Calculated properties

| formula | symmetry | case | functional | remark | result | expt. |
|---|---|---|---|---|---|---|
| Pd2NiCd | Pmm2 | spins alternating (001) planes | GGA-PBE | doubtful | density of states within about 0.4 eV of the Fermi level 0.912 states/eV per atom | - |
| AlCr4S8 | F-43m, cubic | - | BLYP | - | density of states within about 0.4 eV of the Fermi level 0.467 states/eV per atom; spin polarisation near the Fermi level -31.40 %; largest spin moment on one atom 0.239 μB | - |
| PtNi | P-6m2, hexagonal | under uniaxial strain of +3.6% in the [0001] direction, other dimensions fixed | r²SCAN | doubtful | energy relative to the unstrained cell 18.75 meV/atom | - |
| SnTiBa2O6 | Fm-3m, cubic | +2.4% biaxial (001) strain at constant perpendicular cell length | GGA-PBEsol | - | mean distance to the nearest neighbour 2.185 Å; shortest distance from O to its first shell of neighbours 1.967 Å; longest distance from O to its first shell of neighbours 2.125 Å | - |
| TaK2Cl6 | Fm-3m, cubic | - | TPSS | - | theoretical band gap 0.00 eV | - |
| Sn6Cu5Co | P-3m1, trigonal | -1% axial strain in the [1-100] direction | PET-OMat-S (machine-learned potential) | - | volume 18.9 Å³ per atom | - |
| Li2Fe2PAs | P4mm | +3% biaxial strain in the (110) plane | GGA-PBEsol | - | density of states within about 0.2 eV of the Fermi level 0.573 states/eV per atom; energy relative to the unstrained cell 12.30 meV/atom; mean in-plane stress, positive in tension 4.565 GPa | - |
| WMo2N3 | P63/mmc | -0.8% biaxial strain in the (0001) plane | GGA-PBEsol | - | density of states within about 0.4 eV of the Fermi level 0.454 states/eV per atom; energy relative to the unstrained cell 3.182 meV/atom; mean in-plane stress, positive in tension -6.032 GPa | - |
| TiZrBa2O6 | P4mm, tetragonal | - | GGA-PBEsol | doubtful: the cell may not be fully relaxed | mean distance to the nearest neighbour 2.164 Å; lattice constant a 4.091 Å; lattice constant c 8.125 Å; shortest distance from Ti to another atom 1.891 Å | - |
| 2H-SnS2 | P-3m1, trigonal | - | HSE06@PBE | - | theoretical band gap 2.05 eV | band gap = 2.22 eV (single crystal, n-type, grown by chlorine vapor transport) |
| Cd6Au4Rb | P-6m2, hexagonal | - | vdW-DF | - | density of states within about 0.4 eV of the Fermi level 0.357 states/eV per atom | - |
| In4PAs2Sb | Pm | -2% uniaxial strain along [010] | LDA | - | lattice constant a 6.147 Å; lattice constant b 4.217 Å; lattice constant c 8.637 Å; density 5.649 g/cm³; mean distance to the nearest neighbour 2.593 Å; shortest distance from In to its first shell of neighbours 2.546 Å | - |
| Al2GaInS6 | R3, rhombohedral | - | GGA-PBE | - | mean electron mass 0.13 electron masses | - |
| Mn2PtPd | Pmmm | - | GGA-PBE | - | largest spin moment on one atom 3.753 μB | Mn2PtPd (L1_0 (CuAu-I type), Pt/Pd disordered, P4/mmm): ordered moment = 4.093 μB (for Mn, 296 K, neutron powder diffraction) |
| NbO2 | I41/amd, tetragonal | - | MACE-MPA-0 (machine-learned potential) | - | volume 12.8 Å³ per atom | NbO2 (I41/a): volume = 11.72 Å³/atom (diffraction) |
| MoWSe3Te | P3m1, trigonal | biaxial ε_∥ = +1%, (0001) plane | PET-MAD-S 1.6+D3(BJ) (machine-learned potential) | - | energy relative to the unstrained cell 2.427 meV/atom; mean in-plane stress, positive in tension 1.758 GPa | - |